We ran DFT (r2SCAN) on Suzuki-type Li$_6$MgBr$_8$ and found that its maximum zone-center phonon frequency without the nonanalytic correction is 356 cm^-1, its wavenumber of the most intense infrared absorption band is 158 cm^-1, its fraction of the total IR intensity in the strongest line is 80 %, its IR intensity of the strongest mode is 3778 km/mol per formula unit and its ΣI_IR/V (all modes) is 14.25 km/mol per Å³.
We ran r2SCAN+rVV10 on K$_2$BrClF$_2$ [C2/m] and found that its maximum zone-center phonon frequency without the nonanalytic correction is 373 cm^-1, its dominant Raman peak position (120–400 cm⁻¹ window) is 325 cm^-1, its differential Raman cross-section per unit volume of the most intense peak between 120 and 400 cm⁻¹ is 455.6 10⁻⁹ per cm and steradian, its Raman efficiency summed over all non-longitudinal modes between 120 and 400 cm⁻¹ is 686.3 10⁻⁹ per cm and steradian and its integrated intensity of the strongest Raman peak between 120 and 400 cm⁻¹ relative to the whole spectrum is 47 %.
When delafossite AgAlO$_2$ [R-3m] is calculated with DFT (r2SCAN), the maximum zone-center phonon frequency without the nonanalytic correction is 712 cm^-1, the wavenumber of the most intense infrared absorption band is 481 cm^-1, the fraction of the total IR intensity in the strongest line is 60 %, the IR intensity of the strongest mode is 1655 km/mol per formula unit and the ΣI_IR/V (all modes) is 62.73 km/mol per Å³. Experimentally, it has a highest zone-centre phonon of 711 cm⁻¹ (3-layer polytype, powder, Raman).
We ran r2SCAN+rVV10 on LiSr2AgH6 [Fm-3m] and found that its maximum zone-center phonon frequency without the nonanalytic correction is 1301 cm^-1.
When SiCH2Cl2 [Cc] is calculated with r2SCAN+rVV10, the maximum zone-center phonon frequency without the nonanalytic correction is 3054 cm^-1, the dominant Raman peak position (120–400 cm⁻¹ window) is 251 cm^-1, the differential Raman cross-section per unit volume of the most intense peak between 120 and 400 cm⁻¹ is 28.0 10⁻⁹ per cm and steradian, the Raman efficiency summed over all non-longitudinal modes between 120 and 400 cm⁻¹ is 137.8 10⁻⁹ per cm and steradian and the integrated intensity of the strongest Raman peak between 120 and 400 cm⁻¹ relative to the whole spectrum is 6 %.
When LiSrH$_2$F [P-3m1] is calculated with DFT (r2SCAN), the maximum zone-center phonon frequency without the nonanalytic correction is 1248 cm^-1, the wavenumber of the most intense infrared absorption band is 607 cm^-1, the fraction of the total IR intensity in the strongest line is 48 %, the IR intensity of the strongest mode is 2975 km/mol per formula unit and the ΣI_IR/V (all modes) is 112.53 km/mol per Å³.
When PbFCl-type CaHCl is calculated with r2SCAN+rVV10, the maximum zone-center phonon frequency without the nonanalytic correction is 1055 cm^-1, the position of the strongest Raman peak is 168 cm^-1, the Raman scattering efficiency of the strongest peak above 50 cm⁻¹ is 53.9 10⁻⁹ per cm and steradian, the total Raman scattering efficiency above 50 cm⁻¹ (excluding LO modes) is 128.4 10⁻⁹ per cm and steradian and the area fraction of the most intense Raman band among all bands above 50 cm⁻¹ (excluding longitudinal modes) is 42 %.
When BaCdSb$_2$ [I4/mmm] is calculated with r2SCAN+rVV10, the maximum zone-center phonon frequency without the nonanalytic correction is 158 cm^-1 and the minimum optical vibrational frequency is -143 cm^-1.
We ran r2SCAN+rVV10 on Cs2PdCl4 [P4/mmm] and found that its maximum zone-center phonon frequency without the nonanalytic correction is 315 cm^-1, its position of the strongest Raman peak is 96 cm^-1, its Raman scattering efficiency of the strongest peak above 50 cm⁻¹ is 126.3 10⁻⁹ per cm and steradian, its total Raman scattering efficiency above 50 cm⁻¹ (excluding LO modes) is 352.8 10⁻⁹ per cm and steradian and its area fraction of the most intense Raman band among all bands above 50 cm⁻¹ (excluding longitudinal modes) is 36 %.
We ran r2SCAN+rVV10 on RbCaSb [P4/nmm] and found that its maximum zone-center phonon frequency without the nonanalytic correction is 204 cm^-1.
We ran r2SCAN+rVV10 on Cs$_2$SrMgBr$_6$ [P-3m1] and found that its maximum zone-center phonon frequency without the nonanalytic correction is 271 cm^-1, its position of the strongest Raman peak is 152 cm^-1, its Raman scattering efficiency of the strongest peak above 50 cm⁻¹ is 72.3 10⁻⁹ per cm and steradian, its total Raman scattering efficiency above 50 cm⁻¹ (excluding LO modes) is 137.1 10⁻⁹ per cm and steradian and its area fraction of the most intense Raman band among all bands above 50 cm⁻¹ (excluding longitudinal modes) is 53 %.
We ran r2SCAN+rVV10 on BaHgCl2F [I4/mmm] and found that its maximum zone-center phonon frequency without the nonanalytic correction is 309 cm^-1.
We ran DFT (r2SCAN) on CsRbSeO$_4$ [P-3m1] and found that its maximum zone-center phonon frequency without the nonanalytic correction is 908 cm^-1, its wavenumber of the most intense infrared absorption band is 834 cm^-1, its fraction of the total IR intensity in the strongest line is 44 %, its IR intensity of the strongest mode is 942 km/mol per formula unit and its ΣI_IR/V (all modes) is 14.81 km/mol per Å³.
When Bi$_2$TaO$_4$(AsO$_4$) [I-4] is calculated with DFT (r2SCAN), the maximum zone-center phonon frequency without the nonanalytic correction is 818 cm^-1, the dominant Raman peak position (700–1400 cm⁻¹ window) is 784 cm^-1, the differential Raman cross-section per unit volume of the most intense peak between 700 and 1400 cm⁻¹ is 220.2 10⁻⁹ per cm and steradian, the Raman efficiency summed over all non-longitudinal modes between 700 and 1400 cm⁻¹ is 436.6 10⁻⁹ per cm and steradian and the integrated intensity of the strongest Raman peak between 700 and 1400 cm⁻¹ relative to the whole spectrum is 16 %.
When β-NaN$_3$ is calculated with DFT (r2SCAN), the maximum zone-center phonon frequency without the nonanalytic correction is 2195 cm^-1, the dominant Raman peak position (120–400 cm⁻¹ window) is 124 cm^-1, the differential Raman cross-section per unit volume of the most intense peak between 120 and 400 cm⁻¹ is 571.8 10⁻⁹ per cm and steradian, the Raman efficiency summed over all non-longitudinal modes between 120 and 400 cm⁻¹ is 571.8 10⁻⁹ per cm and steradian and the integrated intensity of the strongest Raman peak between 120 and 400 cm⁻¹ relative to the whole spectrum is 86 %.
When SbBrF2 [Pmn21] is calculated with r2SCAN+rVV10, the maximum zone-center phonon frequency without the nonanalytic correction is 532 cm^-1, the dominant Raman peak position (120–400 cm⁻¹ window) is 229 cm^-1, the differential Raman cross-section per unit volume of the most intense peak between 120 and 400 cm⁻¹ is 471.5 10⁻⁹ per cm and steradian, the Raman efficiency summed over all non-longitudinal modes between 120 and 400 cm⁻¹ is 677.3 10⁻⁹ per cm and steradian and the integrated intensity of the strongest Raman peak between 120 and 400 cm⁻¹ relative to the whole spectrum is 29 %.